Calculated properties

monoclinic Pd₂Au₃Ag intermetallic (C2/m), +1% biaxial strain in the (001) plane by vdW-DF2 → mean atomic volume 19.7 Å³/atom
rhombohedral LaNi₃B₄O₁₂ (R32) by r2SCAN → net magnetization 0.15 μB per atom
hexagonal Co₄GeSn (P6̄m2) by PBEsol → ρ_calc 9.638 g cm⁻³, average nearest-neighbor distance 2.392 Å, a-axis lattice constant 4.102 Å, lattice constant c 5.048 Å, Co-site bond distance averaged over the first neighbor shell 2.621 Å
cubic MoVF₆Cl₂ (Fm3̄m) by PBE (remark: not the ground state) → mean atomic volume 13.6 Å³/atom
monoclinic WMoS₂Se₂ (Cm) by PET-MAD-S 1.6+D3(BJ) (machine-learned potential) → mean atomic volume 19.3 Å³/atom
Ta4CrC5 (R-3m) by LDA → D(E) averaged from about 0.2 eV below to about 0.2 eV above E_F 0.634 states/eV per atom, largest on-site spin moment 0.001 μB
orthorhombic In₃AlP₃As (Aem2), +1% uniaxial strain along [010], other dimensions held by SevenNet-0 (machine-learned potential) → E_strained − E_unstrained 0.757 meV per atom, uniaxial normal stress (compression negative) 0.934 GPa
tetragonal BaTiO3 (P4mm), +1% biaxial strain in the (100) plane by MACE-MPA-0 (machine-learned potential) → mean atomic volume 13.6 Å³/atom [measured: unstrained BaTiO3 (P4mm): volume = 12.86 Å³/atom (diffraction)]
tetragonal MnFe intermetallic (P4/mmm), -4.5% biaxial strain in the (100) plane by MEAM (force field) → E_strained − E_unstrained 37.66 meV per atom, average in-plane stress (σ_xx + σ_yy)/2 (tensile > 0) -11.54 GPa
trigonal indium aluminum nitride (InAlN₂) (P3m1), at 6 GPa by PBE (remark: doubtful) → static k value 10.7
monoclinic NiAl₅ intermetallic (C2/m), +1.5% biaxial strain in the (001) plane by r2SCAN → d_max from Ni to its first coordination shell 2.802 Å, out-of-plane strain ε_⊥ for the (001) orientation -1.089 %
monoclinic gallium aluminum nitride (Ga₂AlN₃) (Cm), +4.5% biaxial strain in the (100) plane, other dimensions held by PBEsol → theoretical band gap E_g 1.77 eV [measured: Ga2AlN3 (alloy, P63mc): band gap = 4.09 eV (film, photoluminescence peak)]